## NbEuBa2O6 (C2/c, monoclinic)
r²SCAN results
bulk over shear modulus: 2.88
longitudinal sound speed: 5.49 km/s
transverse sound speed: 2.68 km/s
mean sound speed: 3.01 km/s
Debye temperature: 359 K
minimum lattice thermal conductivity: 0.97 W/(m K)

## chalcopyrite AgInS2 (I-42d)
r²SCAN results
bulk over shear modulus: 3.95
longitudinal sound speed: 4.04 km/s
transverse sound speed: 1.76 km/s
mean sound speed: 1.98 km/s
Debye temperature: 203 K
minimum lattice thermal conductivity: 0.50 W/(m K)
expt.: Debye temperature = 201 K (chalcopyrite)

## PtV3Nb2 (P63/mmc, hexagonal)
r²SCAN results
remark: metallic, and in good metals electrons carry most of the heat
bulk over shear modulus: 2.41
longitudinal sound speed: 5.94 km/s
transverse sound speed: 3.07 km/s
mean sound speed: 3.44 km/s
Debye temperature: 412 K
minimum lattice thermal conductivity: 1.1 W/(m K)

## AlGa3Pt4Ca2 (P-4m2, tetragonal)
r²SCAN results
remark: metallic, and in good metals electrons carry most of the heat
bulk over shear modulus: 3.32
longitudinal sound speed: 4.13 km/s
transverse sound speed: 1.91 km/s
mean sound speed: 2.16 km/s
Debye temperature: 243 K
minimum lattice thermal conductivity: 0.63 W/(m K)

## Sc2SbSe (Pmma, orthorhombic)
r²SCAN results
remark: metallic, and in good metals electrons carry most of the heat
bulk over shear modulus: 1.60
longitudinal sound speed: 5.21 km/s
transverse sound speed: 3.05 km/s
mean sound speed: 3.38 km/s
Debye temperature: 351 K
minimum lattice thermal conductivity: 0.76 W/(m K)

## SnAg4Mg (C2/m, monoclinic)
r²SCAN results
remark: metallic, and in good metals electrons carry most of the heat
bulk over shear modulus: 3.35
longitudinal sound speed: 3.66 km/s
transverse sound speed: 1.69 km/s
mean sound speed: 1.91 km/s
Debye temperature: 214 K
minimum lattice thermal conductivity: 0.56 W/(m K)

## BiAuOS (P21)
r²SCAN results
bulk over shear modulus: 1.95
longitudinal sound speed: 2.10 km/s
transverse sound speed: 1.16 km/s
mean sound speed: 1.29 km/s
Debye temperature: 139 K
minimum lattice thermal conductivity: 0.32 W/(m K)

## Ruddlesden–Popper Al2Dy2SrO7
r²SCAN results
bulk over shear modulus: 1.60
longitudinal sound speed: 6.99 km/s
transverse sound speed: 4.08 km/s
mean sound speed: 4.52 km/s
Debye temperature: 605 K
minimum lattice thermal conductivity: 1.7 W/(m K)
expt.: mean speed of sound = 4.547 km/s (polycrystal, 96.2% dense, ultrasonic), Debye temperature = 585 K (polycrystal, 96.2% dense, from elastic constants, ultrasonic sound velocities)

## BiMg3Sb (P3m1, trigonal)
r²SCAN+rVV10 results
bulk over shear modulus: 2.33
longitudinal sound speed: 3.75 km/s
transverse sound speed: 1.96 km/s
mean sound speed: 2.19 km/s
Debye temperature: 218 K
minimum lattice thermal conductivity: 0.48 W/(m K)

## ordered BaSe0.25S0.75 (Cmmm, orthorhombic)
r²SCAN+rVV10 results
bulk over shear modulus: 1.75
longitudinal sound speed: 4.20 km/s
transverse sound speed: 2.39 km/s
mean sound speed: 2.66 km/s
Debye temperature: 246 K
minimum lattice thermal conductivity: 0.48 W/(m K)

## Sn2CaGeTe4 (P2/m, monoclinic)
r²SCAN+rVV10 results
bulk over shear modulus: 1.59
longitudinal sound speed: 3.84 km/s
transverse sound speed: 2.25 km/s
mean sound speed: 2.49 km/s
Debye temperature: 237 K
minimum lattice thermal conductivity: 0.47 W/(m K)

## RuSc3Si3 (C2/m, monoclinic)
r²SCAN results
remark: metallic, and in good metals electrons carry most of the heat
bulk over shear modulus: 1.57
longitudinal sound speed: 7.21 km/s
transverse sound speed: 4.23 km/s
mean sound speed: 4.69 km/s
Debye temperature: 539 K
minimum lattice thermal conductivity: 1.3 W/(m K)